Simulation summary

[r2SCAN+rVV10] Se8S (space group C2): shear modulus μ = 11 GPa, Young modulus = 27 GPa
[r²SCAN] CaLaAlO4 (space group I4mm, #107), (101) facet: surface energy γ = 1.5 J/m^2
[r²SCAN] NaAl3 (space group Cmcm): bulk modulus = 49 GPa
[HSE06] ordered Cd0.25Zn0.75O (space group P2_1, #4): calculated band gap Eg = 2.0 eV [experiment: Cd0.25Zn0.75O (alloy, P63mc): band gap = 2.46 eV (film, near-band-edge luminescence)]
[r²SCAN] Hf3(BO3)4 (space group I-43d, #220), (110) facet: surface energy γ = 0.8 J/m^2
[HSE06] RbKCuVSe4 (space group C2/c, #15): calculated minimum direct band gap = 2.15 eV
[r²SCAN] RhZnAl2 (space group Cmme): bulk modulus = 155 GPa
[r²SCAN] FeGaB (space group Pmma, #51): crystallographic density Dx = 6.91 g cm⁻³, ΔE vs. competing phases = 97 meV atom⁻¹, cohesive energy = 4.65 eV atom⁻¹, N(EF) = 0.32 per eV per atom
[HSE06] CuAlSi2P4 (space group I-42m, #121): calculated band gap Eg = 1.3 eV
[r2SCAN+rVV10] 2H-WTe2: crystallographic density Dx = 9.42 g cm⁻³, cohesive energy = 4.52 eV atom⁻¹ [experiment: WTe2 (Pmn21): density = 9.43 g/cm³]
[r²SCAN] Rh2Ir2Si3As (space group P2_1/c, #14): mean atomic volume = 14 Å³/atom
[HSE06] olivine-type LiScSiO4: magnetic moment per atom = 0.0 μB/atom
[PBEsol] Lu3AgCu2S6 (space group P31m): shear modulus μ = 30 GPa, Young modulus = 81 GPa
[r2SCAN+rVV10] LiWO3 (space group P21/c): crystallographic density Dx = 7.65 g cm⁻³, ΔE vs. competing phases = 46 meV atom⁻¹, cohesive energy = 6.02 eV atom⁻¹
[r²SCAN] SrPd3Se4 (space group Pm-3n, #223): bulk modulus = 84 GPa
[r²SCAN] LiB4 (space group P2/m): formation enthalpy = -0.2 eV atom⁻¹
[r²SCAN] Sc15VRu8OsPt7 (space group Cm, #8): bulk modulus = 163 GPa
[r2SCAN+rVV10] Y5Te4Se4 (space group P2/m, #10): mean atomic volume = 32 Å³/atom
[r²SCAN] Mg3Ni20B6 (space group Fm-3m, #225): formation enthalpy = -0.3 eV atom⁻¹
[r²SCAN] Zr3GeC2 (space group P6_3/mmc, #194): shear modulus μ = 116 GPa, Young modulus = 284 GPa
[r²SCAN] tetragonal inverse spinel Zn2GeO4: mean atomic volume = 10 Å³/atom [experiment: Zn2GeO4 (R-3): volume = 13.41 Å³/atom (diffraction)]
[HSE06] Hf2ReN5 (space group Pnnm): calculated minimum direct band gap = 2.91 eV, bandgap calculated with spin–orbit coupling (SOC) = 2.80 eV
[r²SCAN] MnCr2O4 (space group Fd-3m, #227): formation enthalpy = -2.4 eV atom⁻¹
[LDA] Sc9V6C14 (space group C2/m, #12), compare: mixture: volume in the local-density approximation = 10.91 Å³/atom, LDA-calculated formation enthalpy ΔHf at 0 K = -0.627 eV atom⁻¹
[r2SCAN+rVV10] LaSb3S6 (space group P2_1/m, #11), (100) facet: surface energy γ = 0.3 J/m^2
[r²SCAN] PaCo2Si2 (space group I4/mmm): crystallographic density Dx = 9.15 g cm⁻³, ΔE vs. competing phases = -94 meV atom⁻¹, cohesive energy = 5.75 eV atom⁻¹, N(EF) = 0.49 per eV per atom
[r2SCAN+rVV10] Hf2TaTe2 (space group I4/mmm, #139), (001) facet: surface energy γ = 0.2 J/m^2
[the study of doping limits (r2SCAN, against HSE06's band edges)] ordered InAs0.5P0.5 (space group Pna2_1, #33): n-type pinning energy below the CBM = -1.04 eV, p-type Fermi level limit above Ev = -0.55 eV
[r2SCAN+rVV10] Ge2Se3 (space group Cmc2_1, #36): mean atomic volume = 26 Å³/atom
[r2SCAN+rVV10] As2Te3 (space group R-3c), no spin: formation enthalpy = 0.0 eV atom⁻¹ [experiment: As2Te3 (monoclinic, C2/m): formation enthalpy = -37.7 kJ/mol (298.15 K)]
[r²SCAN] MgNi26Pd2In8Ga3N8 (space group Pm): crystallographic density Dx = 8.78 g cm⁻³, cohesive energy = 4.26 eV atom⁻¹, N(EF) = 0.32 per eV per atom
[r²SCAN] La3RuPt2In3 (space group Pnma, #62): bulk modulus = 92 GPa